First-principles data

NaCl-type InP was studied in r²SCAN, where its cell volume per atom equals 21 A^3/atom. In the lab, InP (F-43m) shows a volume of 25.27 Å³/atom (diffraction).

Within r²SCAN, tetragonal GaAl2BN4 (I-42m) ((001) plane strained biaxially by -3%) (remark: without LO-TO splitting) is found to have a top zone-centre optical mode of 832 cm-1.

fluorite-type PtSn2 (Fm-3m) was studied in rev-vdW-DF2 (remark: without LO-TO splitting), where its top zone-centre optical mode equals 135 cm-1.

Within PBEsol, orthorhombic TaVCo6 (Cmmm) is found to have an isotropic aggregate VP of 6.010 km s⁻¹, an isotropic aggregate VS of 3.260 km s⁻¹ and a θD from the mean sound velocity of 483.7 K.

tetragonal CoTeO (P4/nmm) was studied in HSE06 (remark: doubtful), where its cell volume per atom equals 19 A^3/atom.

monoclinic ordered TiS1.5Se0.5 (Pm) was studied in rVV10, where its cell volume per atom equals 20 A^3/atom.

Within PET-MAD-S 1.6 (machine-learned potential), tetragonal ordered In0.4Ga0.2Al0.4As (I-4m2) is found to have an incompressibility of 62 GPa.

Within r²SCAN, monoclinic Si2O3 (P21/c) (remark: doubtful: two programs disagree under PBEsol) is found to have a length of lattice vector a of 8.563 angstrom.